According to r2SCAN, CaAg2S2 [P-3m1] has a formation enthalpy of -1.04 eV per atom.
According to HSE06+D3, Mg3PN [R-3, rhombohedral] has a formation enthalpy of -0.76 eV per atom.
According to r2SCAN+U, NiCoO2 [P4/mmm] has a formation enthalpy of -1.22 eV per atom.
According to r2SCAN, TaNb6Cd7 [Amm2] has a formation enthalpy of 0.04 eV per atom.
According to r2SCAN+U, caesium dimolybdate [Cc, monoclinic] has a formation enthalpy of -2.10 eV per atom. In the lab, Cs2Mo2O7 (alpha, monoclinic, P21/c) shows a formation enthalpy of -2302 kJ/mol (powder, 298.15 K, solution calorimetry).
According to r2SCAN+U, LiFeF4 [P21/c, monoclinic] has a formation enthalpy of -2.82 eV per atom.
At the r2SCAN+rVV10 level, NiPtS2Br2 [R-3m, rhombohedral] shows a formation enthalpy of -0.56 eV per atom.
At the HSE06+D3 level, Ca2CdSb2 [Pnma, orthorhombic] shows a formation enthalpy of -0.94 eV per atom.
According to r2SCAN+D4, AgAuSe [Cmme, orthorhombic] has a formation enthalpy of -0.05 eV per atom.
According to r2SCAN, rock-salt MgS [Fm-3m] has a formation enthalpy of -1.68 eV per atom. Measurements on MgS (Fm-3m) find a formation enthalpy of -346 kJ/mol, or -1.79 eV/atom (rock salt).
At the HSE06 level, AgIrS2 [R3m, rhombohedral] shows a formation enthalpy of -0.41 eV per atom.
According to r2SCAN, Ba2HgTeO6 [Fm-3m, cubic] has a formation enthalpy of -1.92 eV per atom.
At the r2SCAN level, K2V4O10(SeO3) [P1, triclinic] shows a formation enthalpy of -2.24 eV per atom.
According to PBEsol, ScAlSi [Cmcm, orthorhombic] has a formation enthalpy of -0.54 eV per atom.
According to r2SCAN, Ti4TaN5 [P63/mmc, hexagonal] has a formation enthalpy of -1.81 eV per atom.
According to r2SCAN, Pt2ZrO4 [I41/a, tetragonal] has a formation enthalpy of -1.71 eV per atom.